With MACE-MPA-0 (machine-learned potential), we obtain for ordered Mg0.25Zn0.25Cd0.5Se in Cm an average volume per atom of 27.7 A^3/atom.
With r²SCAN, we obtain for Na2CaMgAs2 in P-4m2 (remark: doubtful) a directionally averaged hole effective mass (harmonic mean) of 2.265 m_e.
Calculations on CdAc2O4 in I4/mmm with r²SCAN yield an average volume per atom of 16.8 A^3/atom.
With HSE06, we obtain for FeIr2Cd3 in P4/mmm (remark: not the ground state; without LO-TO splitting) a highest phonon wavenumber at q = 0 (without LO–TO splitting) of 205 cm^-1.
With LDA, we obtain for Ge9Si5 in R3m a directionally averaged hole effective mass (harmonic mean) of 0.109 m_e.
Calculations on MoRh2Cu in Pmmm with r2SCAN+SOC yield an average DOS within approximately ±0.2 eV of the Fermi level of 0.580 states/eV per atom and a mean Fermi speed of 5.498 10⁵ m/s.
Calculations on Ba2Zn in I4/mcm with HSE06 (remark: without LO-TO splitting) yield a highest phonon wavenumber at q = 0 (without LO–TO splitting) of 92 cm^-1.
With PET-OMAD-S (machine-learned potential), we obtain for ZnPt in Pm-3m an average volume per atom of 13.9 A^3/atom. In experiments on ZnPt (P4/mmm), the volume is 14.40 Å³/atom (diffraction).
With HSE12s, we obtain for ScCd2 in P6/mmm an average volume per atom of 22.2 A^3/atom.
With PBEsol, we obtain for Ru7Ir in Fmm2 a compression modulus of 355 GPa.
Calculations on RhAg in P-3m1 (at the lattice parameters of RhPd) with r²SCAN yield a bulk resistivity at room temperature of 8.7 micro-ohm cm.
Calculations on Ba2ScVO6 in Fm-3m with r²SCAN yield an average volume per atom of 13.1 A^3/atom.
With HSE12s, we obtain for Ir5Pt in Cmmm (biaxial ε∥ = -1%, (001) plane) an average DOS within approximately ±0.2 eV of the Fermi level of 0.785 states/eV per atom, a strain energy per atom of 5.976 meV atom⁻¹ and an average in-plane normal stress (+ tensile, − compressive) of -6.979 GPa.
Calculations on MgLaGa2 in P4/mmm with r²SCAN (remark: without LO-TO splitting) yield a highest phonon wavenumber at q = 0 (without LO–TO splitting) of 219 cm^-1.
With r2SCAN+D3(BJ)-ATM, we obtain for ordered Cd0.25Hg0.75Te in R3m (pressure: 0.5 GPa) a computed energy band gap of 0.00 eV.
With PET-OMAD-S (machine-learned potential), we obtain for Ta2Pd in P4/nmm a lowest optical-branch frequency at the BZ center (negative for an imaginary mode) of 77.22 cm^-1.
Calculations on Rb5H4Cl in Immm with SOGGA (remark: without LO-TO splitting) yield a highest phonon wavenumber at q = 0 (without LO–TO splitting) of 674 cm^-1.
With MACE-MPA-0 (machine-learned potential), we obtain for Nd3PbN in Pm-3m an average volume per atom of 25.5 A^3/atom.
With HSE06, we obtain for BeCdO2 in I-42d a computed energy band gap of 2.91 eV.
With PBEsol, we obtain for W3Mn in Fm-3m (remark: without LO-TO splitting) a highest phonon wavenumber at q = 0 (without LO–TO splitting) of 221 cm^-1.
Calculations on Fr2CdTe2 in Ibam with PBEsol yield a lowest optical-branch frequency at the BZ center (negative for an imaginary mode) of 30.66 cm^-1, a mean electronic dielectric constant ε∞ of 5.151 and a long-wavelength index of refraction (isotropic average) of 2.270.
Calculations on ZrPtCuSn in F-43m with PBEsol (remark: without LO-TO splitting) yield a highest phonon wavenumber at q = 0 (without LO–TO splitting) of 163 cm^-1.
With PBEsol, we obtain for CsAgCl2 in P4/nmm an εs of 8.7.
With r²SCAN, we obtain for ordered Sc0.6Ga0.2Al0.2N in R3m a directionally averaged hole effective mass (harmonic mean) of 0.763 m_e.